Simulation summary

When a neutral As vacancy in AuGeAs2 [I-42d] (32-atom cell) is calculated with HISS, the density of states within about 0.4 eV of the Fermi level is 0.345 states/eV per atom. When the (100) surface of BaPt2Zn4 [P42/mnm] (3.9 Å film) is calculated with HSE06 (remark: doubtful: it includes the strain energy of another functional's geometry), the surface energy is 1.1 J/m². We ran r2SCAN+D3(BJ)-ATM on trigonal Pd₂PTe₃ [P-3m1] and found that its formation energy is -0.2 eV per atom. When a (100)-oriented orthorhombic Ti₃Al surface [Pmmn] (9.2 Å film) is calculated with r2SCAN, the mean distance to the nearest neighbour is 2.727 Å, the distance between the film's outermost nuclei is 7.030 Å and the shortest distance between two atoms is 2.648 Å. We ran WC on tetragonal SrAu₂ZnGa [I-4m2] and found that its density of states within about 0.4 eV of the Fermi level is 0.460 states/eV per atom. We ran r2SCAN on a (100)-oriented orthorhombic Zn₃SSeTe surface [Imm2] (8.1 Å film) and found that its calculated band gap is 2.0 eV. We ran r2SCAN on Te substituting for S (site 2 of 2) in Hf5S4Se6 [P-1] (1 in 8) and found that its calculated widest gap near the Fermi level is 0.852 eV and its calculated gap between filled and empty levels is 0.852 eV. Experiment gives undoped HfS0.8Se1.2 (alloy, CdI2-type layered hexagonal, P-3m1) a band gap of 1.54 eV (300 K, optical absorption). When the neutral point defect V_Mn in tetragonal MnFeCo₂ [I-4m2] (32-atom cell, from the pure elements) is calculated with MS-B86bl (remark: doubtful: it includes the strain energy of another functional's geometry), the formation energy is 1.5 eV. We ran HSE06 on monoclinic Cd₂HgTe₃ [Cc] and found that its formation energy is -0.5 eV per atom. We ran r2SCAN50 on tetragonal ordered MgS₀.₇₅Te₀.₁₂₅Se₀.₁₂₅ [I-42m] and found that its median energy of the optical transitions is 9.976 eV. We ran HISS on the neutral point defect V_O (site 1 of 2) in orthorhombic PbZrO₃ [Imma] (30-atom cell) (remark: doubtful: the cells may differ in a second way, such as a distortion that only some of them made, so their differences needn't come from the stated change) and found that its calculated widest gap near the Fermi level is 1.976 eV and its calculated gap between filled and empty levels is 1.626 eV. We ran AM05 on a (110)-oriented orthorhombic SrSnO₃ surface [Cmcm] (6.1 Å film) and found that its electron affinity is 3.2 eV.